Computed values

O3PdRa (P63mc, No. 186), neutral O vacancy (VO), 30-atom host supercell, chemical potentials taken from the elemental phases
functional: GGA-PBEsol
formation energy: 2.1 eV

CoPdY4 (C2/c, No. 15), (001) facet, 5.1 Å thick film
functional: GGA-PBEsol
work function: 2.9 eV

NTi2Zn (P63/mmc, No. 194), vanadium substitutional on Ti, 1-in-16 replacement
functional: r²SCAN
lattice constant a: 2.995 Å
lattice constant c: 13.28 Å
mean distance from the doped site to its 3 nearest neighbours: 2.012 Å
change in volume per atom: -0.856 %

Y4CoCu3 (Pmm2), Pd substituting for Cu (site 3 of 3), 1 in 12
functional: r²SCAN
density of states within about 0.4 eV of the Fermi level: 0.787 states/eV per atom

PScSr (P4/nmm, No. 129)
functional: r²SCAN+rVV10
density of states within about 0.4 eV of the Fermi level: 0.760 states/eV per atom

Sr2AuBiO6 (C2/m), neutral Bi interstitial, 50-atom cell
functional: DSH
theoretical gap between filled and empty levels: 1.779 eV
net spin moment of the cell: 1 μB
largest spin moment on one atom: 0.245 μB

CCrGeMn2 (I4/mcm, No. 140)
functional: PBEsol+DMFT
largest lasting moment of a d shell in the paramagnet: 1.075 μB
largest instantaneous moment of a d shell: 2.173 μB
mass enhancement of the quasiparticles: 2.449

GaSiGe2C3N (Pm)
functional: HSE
volume: 11 Å³ per atom

Ir2Zn2Ga (P4/mbm), In substituting for Zn, 1 in 12
functional: GGA-PBEsol
substitution energy: 0.2 eV

PtRhW (I4mm, No. 107), (110) facet, 7.8 Å thick film
functional: PET-OMAD-S (machine-learned potential)
surface energy: 2.8 J/m²

C3Cr2Hf2 (R3m, No. 160), Sc substitutional on Hf (ScHf) (3-fold site), 25% Sc doping
functional: GGA-PBEsol
remark: doubtful
density of states within about 0.4 eV of the Fermi level: 0.476 states/eV per atom
largest spin moment on one atom: 1.201 μB

BiFeLa2O6 (R3, No. 146), neutral Bi-on-La antisite (BiLa) (site 2 of 2), calculated in a cell of 30 atoms
functional: PBEsol+U
net spin moment of the cell: 15 μB
largest spin moment on one atom: 4.336 μB

ZrSn3S8 (P3m1), As substituting for S (site 4 of 8), 1 in 24
functional: mTASK
net spin moment of the cell: 1 μB
largest spin moment on one atom: 0.280 μB

Cr3Pd2, (110) film, about 8 Å thick
functional: rev-vdW-DF2
density of states within about 0.2 eV of the Fermi level: 0.953 states/eV per atom

K2Li2ThS4 (C2/m), (010) surface, 6.2 Å film
functional: PET-MAD-S 1.6 (machine-learned potential)
surface energy: 0.8 J/m²

SrHfZr2N4 (R3m), Pb substituting for Zr (site 2 of 2), 1 in 8
functional: vdW-DF3-opt1
remark: doubtful: it includes the strain energy of another functional's geometry
substitution energy: 6.8 eV

stannous iodide (C2/m, No. 12), 2D sheet, 2-layer-thick film
functional: rVV10
ionization potential: 6.0 eV
experiment: SnI2 (C2/m): ionisation energy = 5.64 eV (film, UPS)

chalcopyrite copper aluminum selenide
functional: HSE
theoretical widest gap near the Fermi level: 2.353 eV
theoretical gap between filled and empty levels: 2.353 eV
experiment: band gap = 2.7 eV (chalcopyrite, direct)

Ag2BeI4 (I-42m, No. 121)
functional: HSE
theoretical band gap: 3.6 eV

MgO3V (Cmcm, No. 63), (110) facet, 9.3 Å thick film
functional: r²SCAN
net magnetic moment: 0.2 μB per atom

Cu5Ru (C2/m, No. 12)
functional: r²SCAN+SOC
density of states within about 0.2 eV of the Fermi level: 0.450 states/eV per atom

Ba2Zn3TlSn4 (P-4m2)
functional: r²SCAN
remark: doubtful
density of states within about 0.4 eV of the Fermi level: 0.245 states/eV per atom

GeInO3 (P-31m, No. 162)
functional: SevenNet-0 (machine-learned potential)
formation energy: -1.5 eV per atom

Li2ZnGeSe4 (Pc), Mg substituting for Li (site 1 of 2), 1 in 8
functional: GGA-PBEsol
theoretical widest gap near the Fermi level: 1.604 eV
theoretical gap between filled and empty levels: 0.000 eV
experiment: undoped Li2ZnGeSe4 (monoclinic, Pc): band gap = 1.86 eV